Computed values

Formula & Space group & System & Theory & Remark & Result & lab value \\
\hline
aluminium monoxycarbide (Al2CO) & P-6m2, No. 187 & - & DFT (r2SCAN) & without LO-TO splitting & ω_max(Γ) 783 cm-1 & - \\
C1 N1 Sc2 & R-3m, No. 166 & - & DFT (r2SCAN) & - & heat of formation -1.23 eV atom⁻¹ & - \\
Ag1 Cu1 Zr4 & C2/m, No. 12 & +2.25% biaxial strain in the (010) plane, other dimensions held & DFT (PBEsol) & - & DOS near E_F (about ±0.2 eV) 0.701 states/eV per atom; E(ε) − E(0) 15.09 meV/atom; mean in-plane normal stress in the tension-positive convention 5.319 GPa & - \\
O2 Sn1 Zn1 & P4mm, No. 99 & at 2 GPa & PBEsol+U+D3(BJ) & without LO-TO splitting & ω_max(Γ) 541 cm-1 & - \\
Nb3AsP2 & C2 & -0.8% biaxial strain in the (001) plane & DFT (PBEsol) & - & E(ε) − E(0) 3.224 meV/atom; mean in-plane normal stress in the tension-positive convention -3.760 GPa & - \\
MgZn5O6 & Cm & -2% uniaxial strain along [100] & HSE06@PBE & - & calculated band-gap energy 2.94 eV & - \\
SrFeCO2 & P4/mmm & +1.5% uniaxial strain along [001] & RPBE & - & net magnetic moment μ 0.35 μB/atom & - \\
hcp metallic silver & P6_3/mmc, No. 194 & - & PET-OMat-S (machine-learned potential) & - & arithmetic mean of the Voigt and Reuss shear moduli 24.65 GPa; isotropic Young's modulus in the Voigt–Reuss–Hill (VRH) scheme 67.56 GPa; E − E_fcc -0.38 meV/atom; VRH Poisson's ratio 0.371; longitudinal wave velocity of the polycrystalline aggregate 3.456 km s⁻¹; isotropic aggregate V_S 1.567 km s⁻¹ & Ag (Fm-3m): shear modulus 28 GPa (approximate), Young's modulus 78 GPa, longitudinal speed of sound 3.6 km/s (isotropic), transverse speed of sound 1590 m/s (from measured elastic properties); Ag (fcc, Fm-3m): Poisson's ratio 0.37 \\
niobium monophosphide (NbP) & I4_1md, No. 109 & +1.5% biaxial strain in the (110) plane, other dimensions held & DFT (PBEsol) & - & calculated band-gap energy 0.00 eV & unstrained NbP (non-centrosymmetric tetragonal, I41md): band gap 0 eV (metallic, no gap) \\
C1 N1 Zr2 & R-3m, No. 166 & +1% biaxial strain in the (0001) plane & LAK & - & DOS near E_F (about ±0.2 eV) 0.238 states/eV per atom; mean Fermi speed 8.552 10⁵ m/s & - \\
NiTiO3 & R3c & -1% biaxial strain in the (0001) plane & PET-OMat-S (machine-learned potential) & - & cell volume per atom 10.3 A^3/atom & unstrained NiTiO3 (R-3): volume 10.08 Å³/atom (diffraction) \\
Mo1 Nb1 & Pm-3m, No. 221 & - & DFT (PBE) & - & heat of formation -0.12 eV atom⁻¹ & - \\
ThPd2H2 & P6/mmm & - & DFT (PBEsol) & - & heat of formation -0.57 eV atom⁻¹ & - \\
Mn3CoB4 & Pm & - & DFT (PBEsol) & - & heat of formation -0.51 eV atom⁻¹ & - \\
As3 Ga1 Y2 & Cmcm, No. 63 & at 6 GPa & DFT (PBE) & - & cell volume per atom 25.6 A^3/atom & - \\
VMoS2Te2 & P-6m2 & on the lattice of WMoS2Te2 & PBE+D3(BJ) & - & avg. NN distance r_NN 2.548 Å; mean distance between the vanadium site and the 6 closest atoms 2.394 Å & - \\
δ-Sb2Te & - & +0.5% biaxial strain in the (0001) plane & PBE+D3(BJ) & - & cell volume per atom 30.9 A^3/atom & - \\
Cd2 S1 Se1 & R3m, No. 160 & - & DFT-LDA & - & heat of formation -0.61 eV atom⁻¹ & - \\
Ge1 In1 O7 Sc1 Si1 & P1, No. 1 & -2.4% biaxial strain in the (001) plane & DFT (PBEsol) & - & cell volume per atom 11.9 A^3/atom & - \\
elpasolite Rb2NaYF6 & - & - & vdW-DF-cx & - & electron effective mass 0.51 m_e & - \\
Cd2 Mg1 Te3 & Cmc2_1, No. 36 & - & DFT (PBEsol) & - & calculated minimum vertical band gap 1.218 eV & - \\
Al1 As1 Ga1 Sb1 & P3m1, No. 156 & +2% biaxial strain in the (0001) plane & SCAN & - & reciprocal of the direction-averaged inverse hole effective mass 0.142 m_e & - \\
Hf2 Mn1 O6 Zn1 & R3, No. 146 & - & PET-OMat-S (machine-learned potential) & - & arithmetic mean of the Voigt and Reuss shear moduli 44.17 GPa; isotropic Young's modulus in the Voigt–Reuss–Hill (VRH) scheme 120.3 GPa; c11 273.5 GPa; c12 144.6 GPa; c13 83.47 GPa; c33 183.0 GPa & - \\
Be2 Cl1 In1 N2 & P-6m2, No. 187 & - & PET-OMAD-S+D3(BJ) (machine-learned potential) & - & heat of formation -0.51 eV atom⁻¹ & - \\